BaSr₂Sn₃O₉ (P4/mmm), -3% (001) biaxial strain; DFT-PBEsol; a-axis length: 3.962 Å; unit-cell parameter c: 12.47 Å; mass per unit volume: 6.892 g/cm^3; avg. NN distance rNN: 2.165 Å; shortest Sn nearest-neighbour distance: 1.981 Å; longest center-to-vertex distance in the Sn coordination polyhedron: 2.112 Å
CuPt-ordered In₂AsSb; DFT-PBE; a-axis length: 4.521 Å; unit-cell parameter c: 22.17 Å; mass per unit volume: 5.411 g/cm^3; avg. NN distance rNN: 2.722 Å
RhPd (P4/mmm), -2.4% uniaxial strain along [110]; DFT-PBEsol; a-axis length: 2.691 Å; unit-cell parameter c: 3.848 Å; mass per unit volume: 12.48 g/cm^3; avg. NN distance rNN: 2.685 Å; shortest Rh nearest-neighbour distance: 2.685 Å; longest center-to-vertex distance in the Rh coordination polyhedron: 2.726 Å
Li₂CrF₆ (P4₂/mnm), uniaxial [001] strain of +1%; DFT-PBEsol; a-axis length: 4.562 Å; unit-cell parameter c: 8.914 Å; mass per unit volume: 3.220 g/cm^3; avg. NN distance rNN: 1.863 Å; shortest Cr nearest-neighbour distance: 1.816 Å; longest center-to-vertex distance in the Cr coordination polyhedron: 1.839 Å
SnCd₃Se₂Te₂ (C2/m), -1% (001) biaxial strain; DFT-PBEsol; a-axis length: 13.67 Å; lattice parameter b: 4.140 Å; unit-cell parameter c: 7.260 Å; mass per unit volume: 7.150 g/cm^3; avg. NN distance rNN: 2.847 Å; shortest Sn nearest-neighbour distance: 2.948 Å
ScTaGa₂As₂ (F222); DFT-PBEsol; a-axis length: 5.087 Å; lattice parameter b: 8.762 Å; unit-cell parameter c: 8.960 Å; mass per unit volume: 8.568 g/cm^3; avg. NN distance rNN: 2.670 Å
CdZnSeTe (Pmm2), -2.4% (100) biaxial strain; DFT-PBE; a-axis length: 4.432 Å; lattice parameter b: 4.282 Å; unit-cell parameter c: 6.069 Å; mass per unit volume: 5.542 g/cm^3; avg. NN distance rNN: 2.593 Å; shortest Zn nearest-neighbour distance: 2.542 Å
Ba₂STe (R3̄m), +0.75% (0001) biaxial strain; DFT-r2SCAN; a-axis length: 4.786 Å; unit-cell parameter c: 23.29 Å; mass per unit volume: 4.683 g/cm^3; avg. NN distance rNN: 3.329 Å; shortest S nearest-neighbour distance: 3.278 Å; longest center-to-vertex distance in the S coordination polyhedron: 3.278 Å
Eu₆Pd₆Si₁₇ (I4̄2m); PBE+U; a-axis length: 10.50 Å; unit-cell parameter c: 10.54 Å
MgCdSSe (P3m1); DFT-PBE; a-axis length: 4.210 Å; unit-cell parameter c: 6.865 Å; mass per unit volume: 3.903 g/cm^3; avg. NN distance rNN: 2.554 Å; shortest Cd nearest-neighbour distance: 2.567 Å; longest center-to-vertex distance in the Cd coordination polyhedron: 2.638 Å
FeCl₂ (C2/m), +3% (001) biaxial strain; rev-vdW-DF2 (remark: not the ground state); a-axis length: 6.399 Å; lattice parameter b: 3.548 Å; unit-cell parameter c: 6.045 Å; mass per unit volume: 3.283 g/cm^3; avg. NN distance rNN: 2.469 Å; shortest Cl nearest-neighbour distance: 2.469 Å [expt.: unstrained FeCl2 (hexagonal, R-3m): density 3.16 g/cm³ (298 K)]
rutile CuF₂ (P4₂/mnm); DFT-PBEsol; a-axis length: 4.673 Å; unit-cell parameter c: 3.111 Å; mass per unit volume: 4.964 g/cm^3; avg. NN distance rNN: 2.013 Å [expt.: CuF2 (P21/c): density 4.85 g/cm³]
Y₃GaO₆ (Cmc2₁), uniaxial [001] strain of -0.5%; DFT-PBEsol; a-axis length: 8.803 Å; lattice parameter b: 11.04 Å; unit-cell parameter c: 5.353 Å; mass per unit volume: 5.520 g/cm^3; avg. NN distance rNN: 2.027 Å; shortest Ga nearest-neighbour distance: 1.835 Å [expt.: Y3GaO6 (Cmc21): a = 8.843, b = 11.098, c = 5.398 Å (powder, 295 K, X-ray diffraction, on the paper's own axes)]
WTiV₂Si₄ (Pmm2), -1.5% (100) biaxial strain; DFT-PBEsol; a-axis length: 3.081 Å; lattice parameter b: 7.691 Å; unit-cell parameter c: 4.556 Å; mass per unit volume: 6.859 g/cm^3; avg. NN distance rNN: 2.511 Å; shortest V nearest-neighbour distance: 2.475 Å
HgAgBrI (P3m1), at 3 GPa; PBE+D3(BJ); a-axis length: 3.968 Å; unit-cell parameter c: 23.40 Å; mass per unit volume: 8.044 g/cm^3; avg. NN distance rNN: 2.846 Å; shortest Hg nearest-neighbour distance: 2.851 Å; longest center-to-vertex distance in the Hg coordination polyhedron: 3.496 Å
Pb₆SSe₃Te₂ (Pm); DFT-PBEsol; a-axis length: 7.575 Å; lattice parameter b: 4.369 Å; unit-cell parameter c: 10.70 Å; mass per unit volume: 8.284 g/cm^3; avg. NN distance rNN: 3.049 Å; β angle of the conventional unit cell: 90.07 degrees
Cd3HgTe4 (Pm), -1.5% uniaxial strain along [010]; DFT-PBE; a-axis length: 7.679 Å; lattice parameter b: 4.604 Å; unit-cell parameter c: 8.127 Å; mass per unit volume: 6.059 g/cm^3; avg. NN distance rNN: 2.852 Å; shortest Cd nearest-neighbour distance: 2.848 Å
Mg2ZnO3 (P-3m1), -1.5% uniaxial strain along [0001]; DFT-PBEsol; a-axis length: 3.006 Å; unit-cell parameter c: 7.199 Å; mass per unit volume: 4.774 g/cm^3; avg. NN distance rNN: 2.101 Å; shortest O nearest-neighbour distance: 2.091 Å; longest center-to-vertex distance in the O coordination polyhedron: 2.131 Å
Ta₄MoS₁₀, two-dimensional structure; DFT-PBE; a-axis length: 3.311 Å; lattice parameter b: 28.73 Å; avg. NN distance rNN: 2.458 Å; thickness t measured between outermost atomic centres: 3.157 Å; shortest S nearest-neighbour distance: 2.427 Å; longest center-to-vertex distance in the S coordination polyhedron: 2.498 Å
AuGaTe₂ (P3m1), +1% (0001) biaxial strain; DFT (LDA); a-axis length: 4.436 Å; unit-cell parameter c: 6.999 Å; mass per unit volume: 7.266 g/cm^3; avg. NN distance rNN: 2.646 Å; shortest Te nearest-neighbour distance: 2.597 Å; longest center-to-vertex distance in the Te coordination polyhedron: 2.774 Å
K₄AgAuSbAs (Cm), +1.5% (001) biaxial strain; DFT-PBEsol; a-axis length: 7.998 Å; lattice parameter b: 10.34 Å; unit-cell parameter c: 6.086 Å; mass per unit volume: 4.341 g/cm^3; avg. NN distance rNN: 3.007 Å; shortest Ag nearest-neighbour distance: 2.530 Å
PbGa₄Te₇ (P3̄m1); PBE+D3(BJ); a-axis length: 4.130 Å; unit-cell parameter c: 21.84 Å; mass per unit volume: 7.100 g/cm^3; avg. NN distance rNN: 2.857 Å; shortest Te nearest-neighbour distance: 2.773 Å; longest center-to-vertex distance in the Te coordination polyhedron: 3.187 Å
Co₇Cu₃ (Amm2), uniaxial [010] strain of +1%; DFT-PBEsol; a-axis length: 4.002 Å; lattice parameter b: 2.479 Å; unit-cell parameter c: 21.55 Å; mass per unit volume: 9.370 g/cm^3; avg. NN distance rNN: 2.443 Å; shortest Co nearest-neighbour distance: 2.417 Å
RuCu4Al10 (R-3m); DFT-PBEsol; a-axis length: 4.057 Å; unit-cell parameter c: 50.17 Å; mass per unit volume: 4.353 g/cm^3; avg. NN distance rNN: 2.485 Å; shortest Cu nearest-neighbour distance: 2.473 Å; longest center-to-vertex distance in the Cu coordination polyhedron: 2.550 Å